DFT results

Within PET-OMAD-S+D3(BJ) (machine-learned potential), N substituting for C (site 1 of 2) in SiC (Cmc21) (under +2% of biaxial strain in the (11-20) plane, 1 in 16) is found to have a substitution energy E_sub of -1.4 eV.
an intermetallic ScCd3(0001) slab (P63/mmc) (film 4.8 angstroms in thickness) was studied in r2SCAN meta-GGA, where its calculated energy band gap equals 0.0 eV.
Within r2SCAN meta-GGA, a w-BN(11-20) slab (film 7.6 angstroms in thickness) is found to have an E_vac − E_VBM of 6.9 eV.
Within DFT (PBE), a sheet of Ga2TeS is found to have a highest Γ-point phonon frequency of the simulation cell of 301.4 cm-1.
Within DFT (PBEsol), SrPd5 (P6/mmm) is found to have a volume per atom of 18 Å^3/atom. In experiments on SrPd5 (P6/mmm), the volume is 18.66 Å³/atom (diffraction).
a cubic GaSb(110) slab (film 6.6 angstroms in thickness) was studied in PBE+D3(BJ), where its E_vac − E_VBM equals 4.6 eV. Experimentally, the (110) surface of GaSb (F-43m) has an ionisation energy of 4.76 eV (single crystal, (110) face, photoelectric threshold).
A sheet of CoCrS2Br2 was studied in DFT (PBEsol), where its largest on-site spin moment equals 2.792 μB.
Within DFT-LDA, a Ni2PAs(11-20) slab (P-6m2) (film 5.2 angstroms in thickness) is found to have a N(E) within ~0.2 eV of EF of 0.675 states/eV per atom.
Within rev-vdW-DF2, a sheet of α-GeSe (2L) is found to have an average distance from each atom to its closest neighbor of 2.560 Å, a thickness between the outermost atoms of 8.148 Å and a mean interlayer spacing ⟨d⟩ of 5.517 Å.
a Hf2CN(10-10) slab (P-3m1) (film 11.0 angstroms in thickness) was studied in r2SCAN meta-GGA, where its calculated energy band gap equals 0.0 eV.
TaLaN2O (Fmmm) was studied in WC (remark: doubtful: it includes the strain energy of another functional's geometry), where its formation energy equals -2.3 eV per atom.
A sheet of Sb2Te2Se was studied in PBE+D3, where its E_vac − E_VBM equals 5.0 eV.
Within PBE+D3(BJ), a sheet of Hf4TiSe10 (hafnium titanium selenide) (C2/m) (2L) is found to have a cleavage energy of 0.5 J m-2.
a SbAs(11-20) slab (R3m) (film 10.1 angstroms in thickness) was studied in AM05, where its E_vac − E_VBM equals 4.6 eV.
Within PBEsol+D3, an Al2NP(100) slab (P-4m2) (film 5.3 angstroms in thickness) (remark: doubtful: the gap is so narrow that the bands may be crossed or inverted) is found to have a calculated energy band gap of 0.1 eV.
SbI3ClF7 (P1) was studied in PBE+D3(BJ) (remark: doubtful), where its hole effective mass mh* harmonically averaged over directions equals 4.456 m_0.
The V_Ba^0 defect (14-fold site) in intermetallic Ba5Al5Pb (P-6m2) (33 atoms per supercell) was studied in MS2, where its N(E) within ~0.4 eV of EF equals 0.498 states/eV per atom.
A (010)-oriented surface of Ba3Cd2As4 (barium cadmium arsenide) (C2/m) (film 7.0 angstroms in thickness) was studied in DFT (PBE), where its electron work function equals 3.1 eV.
Within LAK, AlGa3Sb4 (P-43m) is found to have an alloy formation enthalpy from the F-43m parent compounds GaSb and AlSb of 1.935 meV per atom.
A sheet of WMoSe4 (tungsten molybdenum selenide) (Pmma) (3L) was studied in PBE+D3(BJ), where its hole effective mass mh* harmonically averaged over directions equals 0.943 m_0.
The V_As^0 defect in Ga3P2As (I-4m2) (relative to the pure elements, supercell of 30 atoms) was studied in MACE-MPA-0 (machine-learned potential), where its ΔEf equals 2.4 eV.
BeZnO2 (beryllium zinc oxide) (I-42d) was studied in DFT (PBEsol), where its volume per atom equals 9 Å^3/atom.
Within HSE06@PBE, the (010) surface of GeSi3 (Imm2) (12.8 Å film, hydrogen-capped) is found to have a calculated minimum direct band gap of 1.284 eV.
A neutral N vacancy in chalcopyrite MgSiN2 (I-42d) (32-atom cell) was studied in PBE+D4, where its net spin magnetic moment per cell equals 0.995 μB and its largest on-site spin moment equals 0.396 μB.
SnPb4MgSe5S (Pm) was studied in DFT (PBE), where its mean S–neighbor distance (6 nearest neighbors) equals 2.959 Å and its mean Se–neighbor distance (6 nearest neighbors) equals 3.055 Å.
The V_Zn^0 defect in Na2ZnS2 (sodium zinc sulfide) (Ibam) (30 atoms per supercell) was studied in DFT (PBEsol) (remark: doubtful: the moment doesn't fit the electron count, so bands are partly filled on this k-mesh), where its net spin magnetic moment per cell equals 1.651 μB and its largest on-site spin moment equals 0.282 μB.
A (0001)-oriented surface of quartz (SiO2) (P3221) (film 7.3 angstroms in thickness) was studied in DFT (PBEsol), where its surface energy σ equals 2.4 J m-2. As measured, SiO2 (quartz, P3121) has a mean surface energy of 0.78 J/m² (powder).
The V_Si^0 defect in cubic perovskite SrSiO3 (relative to the pure elements, supercell of 40 atoms) was studied in DFT (PBEsol), where its ΔEf equals 11.0 eV.
The Sb_As defect (3-fold site) in RbLaAl2As2 (rubidium lanthanum aluminum arsenide) (Pm) (sublattice concentration 1/8) was studied in DFT (PBE), where its lattice parameter a equals 5.676 Å, its b-axis length equals 4.129 Å, its lattice parameter c equals 8.881 Å, its ⟨dNN⟩ (dopant site, 3-fold coordination) equals 2.851 Å and its ΔV_atom/V_atom equals 1.230 %.
Within PET-MAD-S 1.6+D3(BJ) (machine-learned potential), a sheet of CdCl2 (R-3m) (1 layer) is found to have a formation energy of -1.4 eV per atom.
a WGeSi(001) slab (Cmcm) (film 11.5 angstroms in thickness) was studied in r2SCAN meta-GGA, where its N(E) within ~0.2 eV of EF equals 0.561 states/eV per atom.
The (110) surface of BPC2 (P2221) (8.6 Å film) was studied in DFT (PBEsol), where its calculated minimum direct band gap equals 0.355 eV.